DFT results

- MnCoGe (P63/mmc), (10-10) surface, 7.0 Å film: DFT (PBEsol) N(E) within ~0.2 eV of E$_{F}$ 0.831 states/eV per atom, spin polarization around the Fermi energy -18.61 %, maximum site-projected spin moment 2.641 Bohr magnetons
- cubic Ag4 O4 S1 Te1 (No. 198), $\mathrm{Bi_{S}}$ defect, 1 out of 4: HSE06 hybrid DFT calculated widest gap in the density of states around E$_{F}$ 1.049 eV, calculated gap between the highest occupied and lowest unoccupied levels 0.000 eV
- orthorhombic La7 Pt2 Te2 (No. 44), $\mathrm{Sr_{La}}$ defect (3-fold site), 1 out of 21: MACE-MPA-0 (machine-learned potential) substitution energy E$_{sub}$ 0.21 eV
- PbHfO3 (P-1), N substituting for O (next to 3 Hf), 1 in 18: r2SCAN meta-GGA substitution energy E$_{sub}$ 5.13 eV
- monoclinic Cu2 Fe1 Sc8 (No. 12), neutral $\mathrm{Fe_{Cu}}$ defect, cell size N$_{atoms}$ = 33: DFT (PBEsol) N(E) within ~0.4 eV of E$_{F}$ 0.903 states/eV per atom
- Bi3 Te4, $\mathrm{I_{Te}}$ defect (6-fold site) in a sheet, 6.25% I-doped: r2SCAN meta-GGA E$_{vac}$ − E$_{F}$ 4.37 eV
- Sc3Fe8Ga (Cm), Co substituting for Fe (site 1 of 4), 1 in 24: r2SCAN meta-GGA lattice parameter along the a axis 8.558 Å, lattice parameter b 4.940 Å, cell length c 8.534 Å, ⟨d⟩ from the doped site to its 6 NNs 2.443 Å, atomic volume change ΔΩ/Ω$_{0}$ -0.302 %
- tetragonal Ag1 Ho1 Te2 (No. 113): r2SCAN meta-GGA maximum site-projected spin moment 3.865 Bohr magnetons
- HfW2RuO8 (Cmm2), (010) surface, 6.9 Å film: HSE06 hybrid DFT E$_{vac}$ − E$_{F}$ 4.85 eV
- L21 MnCo$_{2}$Al: BEEF-vdW net magnetic moment μ 1.01 μB/atom [expt.: saturation moment per atom 0.99 μB (polycrystal, 5 K, SQUID magnetometry)]
- rhombohedral Ba1 O8 Rh4 (No. 166), $\mathrm{S_{O}}$ defect (site 1 of 2), 1 out of 16: M08-HX calculated widest gap in the density of states around E$_{F}$ 2.725 eV, calculated gap between the highest occupied and lowest unoccupied levels 2.456 eV
- tetragonal Al1 Co2 Ta2 (No. 127), (100) slab, 6.8-Å-thick slab: r2SCAN meta-GGA N(E) within ~0.2 eV of E$_{F}$ 0.735 states/eV per atom